Ca$_2$TiSnO$_6$ (I4/m) by rigid-ion Morse (force field) → atomic volume 11.9 Å3/atom
purple plague (AuAl$_2$) (Fm$\bar{3}$m), under 5 GPa by MACE-MPA-0 (machine-learned potential) → atomic volume 17.8 Å3/atom [expt.: AuAl2 (Fm-3m) at ambient pressure: volume 18.00 Å³/atom (diffraction)]
MnFePt$_6$ (P4/mmm) by r2SCAN → atomic volume 14.9 Å3/atom
B2 MnNi by r2SCAN (remark: not the ground state) → atomic volume 12.2 Å3/atom [expt.: volume 13.23 Å³/atom (diffraction)]
CoPtSi$_2$ (Pm), under 12 GPa by PBEsol → atomic volume 12.4 Å3/atom
IrTe$_2$ (C2/m), biaxially strained by +2% in the (001) plane by PW91 → atomic volume 25.4 Å3/atom [expt.: unstrained IrTe2 (C2): volume 23.77 Å³/atom (100 K, diffraction)]
RuCoNi$_2$Ge$_4$ (Pm), biaxially strained by +3% in the (001) plane by r2SCAN → atomic volume 14.2 Å3/atom
BaPbHf$_2$O$_6$ (Amm2) by SevenNet-0 (machine-learned potential) → atomic volume 14.7 Å3/atom
GeSi$_5$N$_8$ (Pm) by PET-OMAD-S (machine-learned potential) → atomic volume 10.8 Å3/atom
rock-salt ScSb by PBE → atomic volume 25.5 Å3/atom [expt.: volume 25.05 Å³/atom (diffraction)]
LiAs (P4/mmm) by revPBE → atomic volume 17.1 Å3/atom [expt.: LiAs (P21/c): volume 18.01 Å³/atom (diffraction)]
Ti$_3$ZrO$_8$ (Pm) by PET-OMAD-S (machine-learned potential) → atomic volume 17.5 Å3/atom